Computed values

- orthorhombic zirconium titanium niobium nitride ZrTiNbN3 in Imm2, no. 44, -1.5% uniaxial deformation along [100]: LDA density of states within about 0.2 eV of the Fermi level 0.407 states/eV per atom
- rhombohedral C1 Pb1 Si1 Sn1 in R3m, no. 160: rev-vdW-DF2 density of states within about 0.2 eV of the Fermi level 0.377 states/eV per atom, mean Fermi velocity 8.037 10⁵ m/s
- monoclinic hafnium zirconium carbide Hf3Zr2C5 in C2/m, no. 12, +0.8% uniaxial deformation along [001]: PBE density of states within about 0.2 eV of the Fermi level 0.145 states/eV per atom, energy relative to the unstrained cell 0.978 meV/atom, uniaxial stress, positive in tension 3.165 GPa
- monoclinic Ge3 Ni3 Pt1 Si1 in Pm, no. 6, -2.4% uniaxial deformation along [001]: PBEsol density of states within about 0.2 eV of the Fermi level 0.285 states/eV per atom, energy relative to the unstrained cell 3.506 meV/atom, uniaxial stress, positive in tension -3.323 GPa
- orthorhombic titanium niobium vanadium silicide Ti2NbVSi4 in Pmm2, no. 25: WC density of states within about 0.2 eV of the Fermi level 0.624 states/eV per atom
- B20 MnSi in P2_13, no. 198, ε_biax = +0.5% in the (001) plane: PBE density of states within about 0.2 eV of the Fermi level 0.614 states/eV per atom, spin polarisation near the Fermi level -49.81 %, largest spin moment on one atom 1.019 μB; vs experiment: unstrained MnSi (B20, P213): ordered moment = 0.4 μB (for Mn, approximate, helical ordered state)
- hexagonal Nb-Ni compound NbNi in P-6m2, no. 187: r²SCAN density of states within about 0.2 eV of the Fermi level 0.794 states/eV per atom, mean Fermi velocity 4.221 10⁵ m/s
- orthorhombic zirconium titanium oxide ZrTi2O in Cmmm, no. 65, +5.4% [001]/[100] shear strain: TPSS density of states within about 0.2 eV of the Fermi level 0.748 states/eV per atom
- Ni3Ag3Sn2 in Pmm2, -1.6% uniaxial strain along [001]: PBE density of states within about 0.2 eV of the Fermi level 0.622 states/eV per atom, energy relative to the unstrained cell 0.647 meV/atom, uniaxial stress, positive in tension -0.560 GPa
- trigonal Ge2 Pb1 Sn1 Te5 in P3m1, no. 156, (0001) biaxial strain, ε_∥ = +3%, ε_⊥ = 0: rev-vdW-DF2 density of states within about 0.2 eV of the Fermi level 0.519 states/eV per atom, mean in-plane stress, positive in tension 2.307 GPa
- tetragonal indium lead telluride InPb4Te5 in I4/mmm, no. 139, -3% uniaxial deformation along [100]: PBEsol (remark: doubtful: the k-mesh, or the interpolation on it, may be too coarse) density of states within about 0.2 eV of the Fermi level 0.166 states/eV per atom
- hexagonal molybdenum ruthenium silicide MoRuSi in P-62m, no. 189: PBE (remark: doubtful: the average over energy may be far from the value at the Fermi level itself, and can even change the other way) density of states within about 0.2 eV of the Fermi level 1.024 states/eV per atom
- Co in Im-3m: LDA density of states within about 0.2 eV of the Fermi level 1.585 states/eV per atom, mean Fermi velocity 2.914 10⁵ m/s, spin polarisation near the Fermi level -80.99 %, largest spin moment on one atom 1.686 μB; vs experiment: Co (Im-3m): ordered moment = 1.7 μB (film, for Co)
- trigonal lead silicide Pb3Si5 in P3m1, no. 156, +4.5% [11-20]/[1-100] shear strain: LDA density of states within about 0.2 eV of the Fermi level 0.270 states/eV per atom, energy relative to the unstrained cell 4.168 meV/atom, shear stress 1.245 GPa
- orthorhombic O1 Se1 V1 in Pmn2_1, no. 31: PBEsol density of states within about 0.2 eV of the Fermi level 0.556 states/eV per atom, spin polarisation near the Fermi level 65.62 %, largest spin moment on one atom 1.243 μB
- tetragonal magnesium rhodium germanide MgRhGe3 in I4mm, no. 107, at the lattice parameters of LaRhGe3: LAK density of states within about 0.2 eV of the Fermi level 0.330 states/eV per atom
- orthorhombic Ge1 N1 V3 in Cmcm, no. 63, under 5 GPa: LDA density of states within about 0.2 eV of the Fermi level 0.750 states/eV per atom
- trigonal C3 Ge5 in P3m1, no. 156, under 8 GPa: PBEsol density of states within about 0.2 eV of the Fermi level 0.351 states/eV per atom
- hexagonal zirconium tungsten nitride ZrWN2 in P-6m2, no. 187, under 7.5 GPa: r²SCAN density of states within about 0.2 eV of the Fermi level 0.155 states/eV per atom
- tetragonal La-Mn-Ga compound LaMnGa2 in P4/mmm, no. 123: LDA density of states within about 0.2 eV of the Fermi level 0.997 states/eV per atom, spin polarisation near the Fermi level -40.03 %, largest spin moment on one atom 2.936 μB
- Pt2Si in P63/mmc: AM05 density of states within about 0.2 eV of the Fermi level 0.413 states/eV per atom
- tetragonal As2 Ba2 Mn3 O2 in I4/mmm, no. 139: PBEsol (remark: not the ground state; doubtful) density of states within about 0.2 eV of the Fermi level 0.573 states/eV per atom
- DyScTe2 in R-3m: PBEsol density of states within about 0.2 eV of the Fermi level 1.622 states/eV per atom, mean Fermi velocity 1.619 10⁵ m/s, spin polarisation near the Fermi level -66.61 %, largest spin moment on one atom 4.389 μB
- WHfO4 in Cmmm: WC density of states within about 0.2 eV of the Fermi level 0.751 states/eV per atom
- trigonal tin phosphide SnP in P-3m1, no. 164: PBEsol density of states within about 0.2 eV of the Fermi level 0.217 states/eV per atom, mean Fermi velocity 4.922 10⁵ m/s, shear modulus (Hill average) 17.61 GPa, Young's modulus (Hill average) 47.18 GPa, elastic constant C11 68.05 GPa, elastic constant C12 39.48 GPa
- tetragonal MoB, +2% uniaxial deformation along [110]: PBEsol density of states within about 0.2 eV of the Fermi level 0.341 states/eV per atom, energy relative to the unstrained cell 6.897 meV/atom, uniaxial stress, positive in tension 10.71 GPa
- orthorhombic zirconium vanadium molybdenum silicide ZrVMo2Si4 in Pmm2, no. 25, at the lattice parameters of ZrTiMo2Si4: WC density of states within about 0.2 eV of the Fermi level 0.601 states/eV per atom
- hexagonal Mn-Sn-Bi compound Mn6SnBi in P-6m2, no. 187: PBEsol density of states within about 0.2 eV of the Fermi level 0.879 states/eV per atom, spin polarisation near the Fermi level 7.08 %, largest spin moment on one atom 1.788 μB
- Nb2CAl in P63/mmc, on the lattice of Nb2CSn: LAK density of states within about 0.2 eV of the Fermi level 0.460 states/eV per atom
- tetragonal lanthanum ruthenium aluminum oxide La2RuAlO6 in P4/mmm, no. 123: revTPSS density of states within about 0.2 eV of the Fermi level 0.358 states/eV per atom
- B2 LiAu: PBE density of states within about 0.2 eV of the Fermi level 0.240 states/eV per atom, mean Fermi velocity 11.07 10⁵ m/s
- hexagonal titanium carbide TiC in P6_3/mmc, no. 194: r²SCAN density of states within about 0.2 eV of the Fermi level 0.106 states/eV per atom